When ordered Ga₀.₈Al₀.₂N (space group No. 119) (at 8 GPa) is calculated with hybrid DFT (HSE06), the calculated direct gap Eg,dir is 3.698 eV. Experimentally, Ga0.8Al0.2N (alloy, wurtzite, P63mc) has a band gap of 3.88 eV (film, 295 K, optical transmission). We ran r2SCAN+rVV10 on Sn₃ZrSe₈ (space group No. 164) and found that its calculated direct gap Eg,dir is 1.188 eV. When OsSi₄Sb₄ (space group No. 1) is calculated with DFT-PBEsol, the calculated direct gap Eg,dir is 0.961 eV. When Mg3ZnS4 (space group R-3m) is calculated with optB86b-vdW, the calculated direct gap Eg,dir is 2.100 eV. We ran RS-DDH on RbNa₂SbO₄ (space group No. 121) and found that its calculated direct gap Eg,dir is 6.198 eV. We ran DFT (r2SCAN) on ordered MgS₀.₆Se₀.₄ (space group No. 8) ((001) plane strained biaxially by -1.2%) and found that its calculated direct gap Eg,dir is 3.557 eV. When InAl2As2Bi (space group Pm) is calculated with r2SCAN0 (remark: doubtful), the calculated direct gap Eg,dir is 0.909 eV. When ordered Mg₀.₆Zn₀.₄Te (space group No. 119) (under uniaxial strain of +2.25% in the [001] direction) is calculated with AM05, the calculated direct gap Eg,dir is 1.644 eV.